DFT results

Calculations on InGaPAs (R3m) with LAK yield a calculated electronic band gap of 0.8 eV.
Calculations on MgLaNi2As2 (P-3m1) with DFT-HSE06 yield a calculated electronic band gap of 0.0 eV.
Calculations on BaCo2Sb2 (I4/mmm) (on the lattice of BaRh2Sb2) with DFT-HSE06 yield a calculated electronic band gap of 0.0 eV.
Calculations on InGa4P2Bi3 (R3m) with HSE12 yield a calculated electronic band gap of 0.0 eV.
With DFT (LDA), we obtain for TiV2Si6 (C222) (on the lattice of TiNb2Si6) a calculated electronic band gap of 0.0 eV.
With DFT-HSE06, we obtain for Be2ZnHgS4 (P-42m) a calculated electronic band gap of 3.0 eV.
Calculations on LaZrGe (Fmmm) with DFT-PBEsol yield a calculated electronic band gap of 0.0 eV.
With DFT-HSE06, we obtain for In2GaTe3 (P-3m1) (-2% biaxial strain in the (0001) plane) a calculated electronic band gap of 0.0 eV.
With DFT-HSE06, we obtain for BaCuAs2 (Cmcm) (on the lattice of BaPdAs2) a calculated electronic band gap of 0.0 eV.
With DFT-HSE06, we obtain for CaFeOSe (P21) a calculated electronic band gap of 2.9 eV. In experiments on CaFeOSe (Pnma), the optical gap is 1.83 eV (taking the gap as indirect, at room temperature, by optical absorption, on a single crystal).
With DFT-HSE06, we obtain for CaAg4P2 (R-3m) a calculated electronic band gap of 0.0 eV.
With HSE06+D3, we obtain for AsOF (P-1) (at 4 GPa) a calculated electronic band gap of 5.0 eV.
Calculations on Cs2PbGeBr6 (R-3) (at 3 GPa) with DD-PBE0 yield a calculated electronic band gap of 1.6 eV.
With HISS, we obtain for In2GaAl2P5 (R3m) a calculated electronic band gap of 2.2 eV.
With DFT-HSE06, we obtain for spinel CdAl2O4 a calculated electronic band gap of 4.5 eV.
Calculations on TlCdInI2Br4 (C2) with DD-PBE0+SOC yield a calculated electronic band gap of 3.4 eV.